When RhAu$_2$Zn$_3$ (P4/mmm) is calculated with DFT (r2SCAN), the formation energy per atom is -0.3 eV per atom. We ran MACE-MPA-0 (machine-learned potential) on SrPd$_2$Sn$_2$ (C2/m) and found that its formation energy per atom is -0.7 eV per atom. When LaAuAl (Imm2) is calculated with LAK (remark: doubtful: it includes the strain energy of another functional's geometry), the formation energy per atom is -0.8 eV per atom. When Zr$_2$Ti$_2$BiSb (I4mm) is calculated with DFT (r2SCAN), the formation energy per atom is -0.6 eV per atom. We ran MS-PBEl on potassium calcium bromide (R$\bar{3}$) and found that its formation energy per atom is -2.0 eV per atom. We ran DFT (r2SCAN) on Ag$_2$CdPbO$_4$ (I$\bar{4}$2m) and found that its formation energy per atom is -0.6 eV per atom. We ran hybrid DFT (HSE06) on ordered GeS$_{0.5}$SeTe$_{0.5}$ (P3m1) (remark: doubtful: it includes the strain energy of another functional's geometry) and found that its formation energy per atom is 0.0 eV per atom. We ran hybrid DFT (HSE06) on B2 RhGa (Pm$\bar{3}$m) and found that its formation energy per atom is -0.9 eV per atom. Experimentally, it has a formation enthalpy of -146.4 kJ/mol (powder, high-temperature direct synthesis calorimetry). We ran hybrid DFT (HSE06) on CaCuAsN (P4/nmm) and found that its formation energy per atom is -0.5 eV per atom. When Co$_2$NiCu$_3$Sn$_6$ (R$\bar{3}$) is calculated with SOGGA, the formation energy per atom is -0.2 eV per atom. We ran DFT (r2SCAN) on BaZnInSn (R3m) and found that its formation energy per atom is -0.4 eV per atom. When BaLaCd$_2$Zn$_2$ (P$\bar{3}$m1) is calculated with mBEEF, the formation energy per atom is -0.4 eV per atom. When LaPtAs (P6$_3$/mmc) is calculated with DFT-PBEsol, the formation energy per atom is -1.3 eV per atom. When Ca$_2$Mg$_2$PAsI$_2$ (P2/m) is calculated with PET-MAD-S 1.6+D3(BJ) (machine-learned potential), the formation energy per atom is -1.4 eV per atom. We ran TM on ZrSn$_3$O$_8$ (Pmmm) (remark: doubtful: it includes the strain energy of another functional's geometry) and found that its formation energy per atom is -2.3 eV per atom. When IrNiSn$_4$ (P4/mmm) is calculated with BEEF-vdW, the formation energy per atom is -0.2 eV per atom. We ran DFT (r2SCAN) on HfSeH$_2$ (Pmn2$_1$) and found that its formation energy per atom is -0.9 eV per atom. When Sr$_2$MgCu (P4mm) is calculated with r²SCAN+SOC, the formation energy per atom is 0.1 eV per atom. When La$_3$GeTe$_2$ (P$\bar{3}$m1) is calculated with rMS-RPBEl, the formation energy per atom is -1.4 eV per atom. When ZnAg$_3$ (Pmmm) is calculated with SevenNet-0 (machine-learned potential), the formation energy per atom is 0.0 eV per atom. When RbKSb2F8 (C2) is calculated with AM05 (remark: doubtful: it includes the strain energy of another functional's geometry), the formation energy per atom is -2.5 eV per atom. We ran PET-OMat-S (machine-learned potential) on rhombohedral Ag3AuTe2 (R32, no. 155) and found that its formation energy per atom is -0.1 eV per atom. We ran DFT (LDA) on WPt$_2$Ni (Pmmm) and found that its formation energy per atom is -0.3 eV per atom. We ran r²SCAN+rVV10 on Al$_2$Ni$_3$In (R$\bar{3}$m) and found that its formation energy per atom is -0.1 eV per atom. We ran rMS-RPBEl on titanium orthosilicate (I$\bar{4}$) and found that its formation energy per atom is -2.8 eV per atom. When ZrTiAg (I4mm) is calculated with PET-OMat-S (machine-learned potential), the formation energy per atom is -0.1 eV per atom. When V$_2$TiMoSi$_4$ (Pm) is calculated with DFT (LDA) (remark: doubtful: it includes the strain energy of another functional's geometry), the formation energy per atom is -0.5 eV per atom. We ran r²SCAN+rVV10 on Mg2YPd2 (I4/mmm) and found that its formation energy per atom is -0.6 eV per atom. When HfTaIr$_2$ (Pm) is calculated with DFT-PBEsol, the formation energy per atom is -0.7 eV per atom. We ran DFT (r2SCAN) on Ba$_2$NiCuAs$_2$ (P$\bar{6}$m2) and found that its formation energy per atom is -0.9 eV per atom. When SrMgIn$_3$ (I$\bar{4}$m2) is calculated with PET-MAD-S 1.6 (machine-learned potential), the formation energy per atom is -0.4 eV per atom. We ran rev-vdW-DF2 on GaB$_3$N$_2$Sb$_2$ (Imm2) and found that its formation energy per atom is 0.5 eV per atom.